DFT-PBEsol gives Li6AsP (P-6m2) (1 + 1 superlattice) (remark: doubtful) an average lattice thermal conductivity at room temperature of 2.654 W m-1 K-1, a κ_ph(300 K) perpendicular to the c axis of 2.784 W m-1 K-1, a lattice thermal conductivity in the c direction at room temperature of 2.395 W m-1 K-1 and a Tr(κ_L)/3 at room temperature with zero isotopic mass variance of 2.668 W m-1 K-1.
DFT-PBEsol gives Cd7S4Se3 (R3m, no. 160) a volume of 26 A^3/atom.
MS1 predicts that Ga2Se2Te (I41md) (+1.5% biaxial strain in the (100) plane) has a volume of 30 A^3/atom. Experiment gives unstrained Ga2Se2Te (I41md) a volume of 28.26 Å³/atom (diffraction).
mBEEF gives NbW3 (P4/mmm) a ΔE_f of -0.1 eV/atom.
AK13 gives GaSrH5 (P21, no. 4) (in the BaGaH5 lattice) an ε_∞ (isotropic average) of 2.886 and a long-wavelength index of refraction (isotropic average) of 1.699.
PET-MAD-S 1.6 (machine-learned potential) gives BiCuNa2 (Cmcm, no. 63) a lowest optical phonon frequency at Γ (imaginary shown as negative) of 38.00 1/cm.
DFT (r2SCAN) gives LuY2La3Sb3P3 (Cm, no. 8) a ⟨d⟩ from the P site to its 6 NNs of 2.965 Å.
DFT (r2SCAN) predicts that CoMnTiGe (F-43m, no. 216) has a volume of 12 A^3/atom.
DFT (r2SCAN) predicts that L21 Cu2ZnAl (Fm-3m) has a λ of 0.251 and an electron mean free path at room temperature of 25.85 nm.
AK13 gives aluminum orthoniobate (AlNbO4) (Pnc2, no. 30) an ε_∞ (isotropic average) of 4.606 and a long-wavelength index of refraction (isotropic average) of 2.146.
DFT (r2SCAN) predicts that InZnY2 (Fm-3m, no. 225) has a volume of 25 A^3/atom.
r2SCAN+rVV10 gives FeNiSe2 (P-4m2, no. 115) (remark: not the ground state) a near-Fermi-level density of states (DOS, window half-width ≈ 0.2 eV) of 0.786 states/eV per atom, a mean Fermi speed of 2.922 10⁵ m/s, a spin polarization near E_F of 22.25 % and a maximum spin magnetic moment on a single atom of 3.189 μB.
r2SCAN+D3(BJ)-ATM gives MgZn5S2Se4 (Cm) (-1.5% uniaxial strain along [001]) an ε_∞ (isotropic average) of 5.650 and a long-wavelength index of refraction (isotropic average) of 2.377.
DFT (r2SCAN) gives InPd2W (P4/mmm, no. 123) a ΔE_f of -0.1 eV/atom.
DFT-PBEsol gives ordered ScP0.5As0.5 (R-3m, no. 166) (remark: without LO-TO splitting) a highest phonon wavenumber at q = 0 (without LO–TO splitting) of 317 1/cm.
mTASK predicts that MgSrBaB2O6 (Cm, no. 8) (remark: doubtful) has a harmonic average of the effective mass of holes over crystal directions of 1.438 mₑ.
DFT-PBEsol gives W3VC4 (Amm2) a volume of 10 A^3/atom.
DFT-PBEsol gives In2Si2S3O3 (P1, no. 1) (-2% strain applied along the [001] axis) a volume of 17 A^3/atom.
DFT (r2SCAN) predicts that CdLiCsO2 (P3m1, no. 156) (remark: doubtful) has a harmonic average of the effective mass of holes over crystal directions of 1.443 mₑ.
DFT (r2SCAN) predicts that BeMgCd2Te4 (P-42m) has a lowest optical phonon frequency at Γ (imaginary shown as negative) of 39.01 1/cm, an ε_∞ (isotropic average) of 6.709, a long-wavelength index of refraction (isotropic average) of 2.590 and a birefringence Δn (n_e − n_o) of 0.025.
DFT (LDA) predicts that ordered Ga0.5Al0.5P (R-3m, no. 166) (ε_biax = +2% in the (0001) plane) has a volume of 21 A^3/atom.
DFT-PBEsol gives Ba2Sb (Fm-3m, no. 225) a near-Fermi-level density of states (DOS, window half-width ≈ 0.2 eV) of 0.907 states/eV per atom, a mean Fermi speed of 3.156 10⁵ m/s, a Hill-averaged shear modulus G_H of 8.69 GPa, a Young's modulus E in the Hill approximation of 23.52 GPa, an elastic modulus C11 of 45.21 GPa and an elastic modulus C12 of 17.44 GPa.
DFT-PBEsol gives Rh5Nb (Cmmm, no. 65) a Debye characteristic temperature from elastic data of 496.6 K.
hybrid DFT (HSE06) gives LiCuPt2 (Pmmm, no. 47) a polycrystalline transverse sound velocity of 1.848 km s⁻¹ and a Debye characteristic temperature from elastic data of 259.2 K.